Calculated properties

rev-vdW-DF2 run on α-Bi2Te3 finished: G (polycrystalline average) = 18.3 GPa, isotropic modulus of elasticity E = 45.2 GPa, isotropic Poisson's ratio = 0.237, elastic stiffness constant C11 = 65.1 GPa, elastic stiffness constant C12 = 16.5 GPa, elastic stiffness constant C13 = 18.8 GPa [lab value: shear modulus = 18 GPa (polycrystal, 300 K, resonant ultrasound), Young's modulus = 32.4 GPa (single crystal, bulk, nanoindentation), C11 = 68.47 GPa (single crystal, 300 K, sound velocity), C12 = 21.77 GPa (single crystal, 300 K), C13 = 27 GPa (280 K, ultrasound)]